At the CAM-B3LYP level, famatinite-type In3GaAs4 [No. 121] (ε = +3% along [001], all other strain components zero) shows a calculated Eg (direct) of 2.266 eV. When unstrained In0.75Ga0.25As (alloy, F-43m) is measured, the band gap is 0.57 eV (12 K, band-to-band photoluminescence peak).